Formula & Symmetry & Case & lab value & Method & Remark & Result \\
\hline
Ga4Al4N5As3 & Cm & neutral Al vacancy (next to 2 N), 32-atom cell, from the pure elements & - & r2SCAN+SOC & - & defect formation enthalpy ΔHf 2.75 eV \\
ZrNi₂Sn & P6₃/mmc & - & ZrNi2Sn (Fm-3m): volume 15.45 Å³/atom (diffraction) & DFT (r2SCAN) & - & atomic volume 15.8 Å³ per atom \\
SrPtZn & P4/nmm & (100) surface, 6.5 Å film & - & r2SCAN+SOC & - & work function 3.31 eV \\
Sc₆ZnIn & P4/mmm & neutral Sc vacancy (next to 4 In and 8 Sc), 32-site supercell, all Δμ = 0 relative to the elemental phases & - & r2SCAN+SOC & doubtful: it includes the strain energy of another functional's geometry & defect formation enthalpy ΔHf 1.37 eV \\
CoSn₄(110) slab & I4₁/acd & slab thickness = 4.3 Å & - & SevenNet-l3i5 (machine-learned potential) & - & surface energy σ 0.53 J/m² \\
Cs₂LiIrBr₆ & P3̄m1 & - & - & DFT-PBEsol & - & bulk elastic modulus 11 GPa \\
LaPt₂B₂C(100) slab & I4/mmm & slab thickness = 9.6 Å & - & DFT-PBEsol & - & density of electronic states g(E) within roughly 0.2 eV on either side of the Fermi level 0.402 states/eV per atom \\
Ba₃La₃As₂PSe₃ & Cm & - & - & hybrid DFT (HSE06) & - & average distance d_avg from P to the 6 nearest atoms 3.128 Å; average distance d_avg from As to the 6 nearest atoms 3.164 Å \\
Fr₂MgSe₂ & Ibam & - & - & PET-MAD-S 1.6 (machine-learned potential) & - & ΔEf -1.38 eV/atom \\
ordered Hf₀.₆₂₅Ti₀.₃₇₅C & P1 & neutral C vacancy (site 7 of 8), 48-site supercell & - & HISS & - & density of electronic states g(E) within roughly 0.4 eV on either side of the Fermi level 0.110 states/eV per atom \\
SrAlSiN₃ & P2₁ & C substitutional on N (next to 1 Al and 2 Si), 1 out of 24 & - & N12-SX & - & calculated largest spacing between adjacent energy levels near the Fermi level 2.753 eV; calculated highest occupied to lowest unoccupied eigenvalue gap 1.757 eV; net spin magnetic moment per cell 1 μB; maximum atom-resolved spin moment 0.333 μB \\
Nb5Cu4Si4 & I4/m & Ag substituting for Cu, 1 in 12 & - & hybrid DFT (HSE06) & - & substitution energy 1.04 eV \\
Mo5Pt4 & I4/mmm & neutral Mo vacancy (next to 6 Mo and 6 Pt), 27-atom cell, Mo-rich & - & DFT-PBEsol & - & defect formation enthalpy ΔHf 2.48 eV \\
ScPtIn₂ & Cmcm & - & - & DFT-PBEsol & - & softest optical mode frequency at q = 0 (negative if unstable) 66.71 cm⁻¹ \\
PtAg4Cu3 & Pmmm & - & - & hybrid DFT (HSE06) & - & density of electronic states g(E) within roughly 0.4 eV on either side of the Fermi level 0.205 states/eV per atom \\
MnP-type NiSi & - & - & - & DFT (LDA) & - & density of electronic states g(E) within roughly 0.2 eV on either side of the Fermi level 0.278 states/eV per atom \\
Ti₄TaV₃Si₈ & Pmm2 & - & - & OFR2 & - & density of electronic states g(E) within roughly 0.4 eV on either side of the Fermi level 0.599 states/eV per atom \\
LuAlSi & Cmcm & - & - & HISS+SOC & - & density of electronic states g(E) within roughly 0.2 eV on either side of the Fermi level 0.218 states/eV per atom \\
MgZnSSe(101̄0) slab & P6₃mc & slab thickness = 3.5 Å & - & DFT-PBEsol & - & calculated band-gap energy 2.76 eV \\
ScTiGe₄ & Amm2 & - & - & DFT (r2SCAN) & - & density of electronic states g(E) within roughly 0.2 eV on either side of the Fermi level 0.318 states/eV per atom \\
LaRuRhAs2 & I-4m2 & - & - & SOGGA11 & - & density of electronic states g(E) within roughly 0.4 eV on either side of the Fermi level 0.599 states/eV per atom \\
Sr₂Ca₃Bi₂O₂ & P4̄m2 & - & - & DFT-PBEsol & - & isotropic aggregate VP 4.054 km/s; transverse elastic wave velocity in the polycrystal 2.300 km/s; Debye temperature ΘD from the average sound velocity 258.4 K \\
Y₅NiAu₄(110) slab & P4/mmm & slab thickness = 5.0 Å & - & DFT (r2SCAN) & - & surface energy σ 1.05 J/m² \\
TaV₃Pd₄ & I4mm & - & - & DFT-PBEsol & - & ΔEf -0.22 eV/atom \\